Calculated properties

formula	symmetry	system	functional	remark	result	experimental value
SnC	P63mc	-	PBE+D3(BJ)	-	theoretical lowest direct bandgap 1.036 eV	-
HfZr2TiO8	P2	-	MACE-MPA-0 (machine-learned potential)	-	average volume per atom 14 Å^3/atom	-
MgZnCl4	Cmmm	-	PBE	doubtful	min. optical phonon freq. at Γ (imag. as negative) 26.16 1/cm	-
half-Heusler ErNiSb	F-43m	-0.75% biaxial strain in the (001) plane	r²SCAN	-	net magnetic moment μ 1.0 μB per atom	-
GaTe	-	2D form, in-plane uniaxial ε = +1%, ⊥ shortest lattice translation	PET-MAD-S 1.6+D3(BJ) (machine-learned potential)	-	min. optical phonon freq. at Γ (imag. as negative) 44.55 1/cm	-
Ge2Ga2O5	P-3m1	-	r²SCAN+rVV10	-	electron effective mass 0.83 m₀	-
Hf3TiN2	Amm2	-	TPSS	-	density of electronic states g(E) within roughly 0.2 eV on either side of the Fermi level 0.429 states/eV per atom	-
rock-salt SnTe	-	-	LDA	-	polycrystalline shear modulus in the Voigt-Reuss-Hill approximation 32.83 GPa; VRH Young's modulus 81.21 GPa; single-crystal elastic constant C11 148.5 GPa; single-crystal elastic constant C12 2.87 GPa; single-crystal elastic constant C44 17.98 GPa; Poisson's ratio (Hill) 0.237	shear modulus 20.8 GPa (isotropic average of measured elastic constants), Young's modulus 51.2 GPa (ultrasonic pulse echo), C11 109.3 GPa (cubic, 293 K), C12 7.5 GPa (298 K), C44 11.33 GPa (rock salt, 300 K), Poisson's ratio 0.3 (ultrasonic pulse echo)